Crystal, Space group, Case, Method, Remark, Result, expt.
NdOI, P4/nmm, -, HSEsol, -, calculated E_g 3.71 eV, -
ordered Na1.5Li1.5Bi, P3m1, -, DFT-PBE, -, elastic stiffness c33 47.75 GPa; elastic stiffness c44 7.75 GPa, -
Y12Ni6Pb, Im-3, -, DFT-PBE, -, average volume per atom 24.3 Å³ per atom, -
Cu2O, Pn-3m, +3% uniaxial strain along [111], rigid-ion Morse (force field), without LO-TO splitting, highest optical phonon frequency at Γ 702 cm^-1, "unstrained Cu2O (cuprite, Pn-3m): highest zone-centre phonon 605 cm⁻¹ (single crystal, infrared reflectance with Kramers-Kronig transformation)"
TiSiO4 (titanium orthosilicate), Pmc21, -, MACE-MPA-0 (machine-learned potential), -, softest optical mode frequency at q = 0 (negative if unstable) 61.08 cm^-1, -
AlInGa2O6, P-3m1, "+1.5% biaxial strain in the (10-10) plane, other dimensions held", MACE-MPA-0 (machine-learned potential), -, elastic strain energy 5.618 meV atom⁻¹; half-trace of the in-plane stress tensor (compression negative) 5.227 GPa, -
MgCd3S2Se2, Cm, -2% biaxial strain in the (001) plane, SevenNet-l3i5+D3(BJ) (machine-learned potential), -, elastic strain energy 3.302 meV atom⁻¹; half-trace of the in-plane stress tensor (compression negative) -1.003 GPa, -
Li6Cr2O7, P21/c, -, DFT-r2SCAN, -, net magnetization 0.00 μB per atom, -
Th2N2Se, I4/mmm, -, mBJ, -, m_e* 1.01 mₑ, -
Al2Cu, Fm-3m, at 20 GPa, DFT-PBEsol, -, N(E) within ~0.2 eV of E_F 0.258 states/eV per atom; average electron speed at the Fermi level 11.66 10⁵ m/s, -
Cd2AsI, P3m1, -, PBEsol+D3(BJ), -, softest optical mode frequency at q = 0 (negative if unstable) 28.03 cm^-1, -
WMo3, Cmmm, -1.5% uniaxial strain along [010], EAM (force field), -, elastic strain energy 3.739 meV atom⁻¹; uniaxial normal stress (compression negative) -5.055 GPa, -